compound & symmetry & system & theory & remark & result & observed \\
\hline
KCuH$_3$ & I4/mcm & (001) biaxial strain, ε = +3% & r2SCAN meta-GGA & - & V/N 12 Å^3/atom & - \\
ordered GaP$_{0.6}$As$_{0.4}$ & R3m & - & HSEsol & - & theoretical minimum direct band gap 1.663 eV & GaP0.6As0.4 (alloy, F-43m): smallest direct gap 2.16 eV (polycrystal, 1e+17 carriers per cm³, 300 K, electroreflectance) \\
MnRuPt$_3$Ni$_3$ & P4mm & - & DFT (PBEsol) & - & N(E) within ~0.2 eV of E$_F$ 1.284 states/eV per atom; spin polarization around the Fermi energy -13.96 %; largest atomic spin magnetic moment 3.508 Bohr magnetons & - \\
zinc-blende AlAs & F-43m & -3% biaxial strain in the (110) plane & PET-OMAD-S (machine-learned potential) & - & V/N 22 Å^3/atom & unstrained AlAs (F-43m): volume 22.67 Å³/atom (diffraction) \\
BiSbS$_3$ & - & ultrathin sheet, uniaxial strain of -1.5% in the sheet plane, transverse to the shortest primitive vector & HSE06@PBE & doubtful & conduction band minimum below the vacuum level 4.9 eV & - \\
cubic perovskite strontium titanate & - & uniaxially strained by +1.2% along [110] & r2SCAN meta-GGA & - & electron effective mass m* 0.61 m0 & SrTiO3 (Pm-3m): electron mass 1.5 mₑ (a cyclotron mass, at a low temperature, by quantum oscillations, on electron-doped single crystals) \\
B20 ruthenium monosilicide & - & - & DFT-LDA & - & bulk modulus B 240 GPa & - \\
NbWO$_4$ & Cmmm & (001) biaxial strain, ε = +0.8% & DFT (PBE) & - & longest center-to-vertex distance in the W coordination polyhedron 2.059 angstrom; perpendicular strain ε$_⊥$ along the (001) normal -0.606 % & - \\
delta-molybdenum mononitride & P6$_3$mc & - & DFT (PBEsol) & - & V/N 10 Å^3/atom & volume 10.01 Å³/atom (diffraction) \\
GeSi7C8 & P3m1 & -1% uniaxial strain along [0001] & DFT (PBEsol) & - & electron effective mass m* 0.35 m0 & - \\
W$_3$Se$_5$S & - & ultrathin sheet, in-plane ε$_{xx}$ = ε$_{yy}$ = +0.5% & DFT (PBEsol) & doubtful & ionisation energy 5.1 eV & - \\
Hf$_5$TiN$_6$ & P4/mmm & uniaxially strained by +1% along [100] & AM05 & - & N(E) within ~0.4 eV of E$_F$ 0.329 states/eV per atom; E$_{strain}$ 1.294 meV atom⁻¹; tension-positive uniaxial stress 3.682 GPa & - \\
PbSi2Ge3 & Cm & - & DFT (PBE) & - & N(E) within ~0.4 eV of E$_F$ 0.124 states/eV per atom & - \\
ordered AlP$_{0.5}$As$_{0.5}$ & R3m & (0001) biaxial strain, ε = +2.4% & WC & - & V/N 22 Å^3/atom & - \\
MgRe$_4$O$_8$ & R-3m & - & DFT (PBEsol) & - & N(E) within ~0.4 eV of E$_F$ 0.235 states/eV per atom & - \\
NaGe$_5$ & P-42$_1$m & uniaxially strained by +1% along [110] & MACE-MPA-0 (machine-learned potential) & - & V/N 22 Å^3/atom & - \\
RbO$_4$I & F-43m & - & DFT (PBE) & doubtful & average nearest-neighbour interatomic distance 2.118 angstrom & - \\
SnGe$_4$SSe$_4$ & C2/m & - & DFT (PBEsol) & - & ΔE$_f$ -0.3 eV atom⁻¹ & - \\
fluorite titanium dioxide & Fm-3m & - & DFT (PBEsol) & - & ΔE$_f$ -2.9 eV atom⁻¹ & TiO2 (rutile, P42/mnm): formation enthalpy -226 kcal/mol (298 K) \\
Y$_2$Al$_5$BN$_8$ & P3m1 & under 9 GPa & HSE06@PBE & - & theoretical energy gap 2.8 eV & - \\
Re$_2$Cr & P-3m1 & - & MACE-MPA-0 (machine-learned potential) & - & ΔE$_f$ 0.2 eV atom⁻¹ & - \\
Rb$_2$PdCl$_4$ (rubidium tetrachloropalladate) & P4/mmm & - & r2SCAN meta-GGA & - & V/N 33 Å^3/atom & - \\
ordered SnS$_{1.5}$Se$_{0.5}$ & P3m1 & - & HSE06@PBE & - & theoretical energy gap 1.2 eV & - \\
PtNiSi$_2$ & P2$_1$ & (001) biaxial strain, ε = +1% & CHGNet 0.3.0 (machine-learned potential) & - & E$_{strain}$ 0.786 meV atom⁻¹; mean in-plane stress (negative in compression) 0.866 GPa & - \\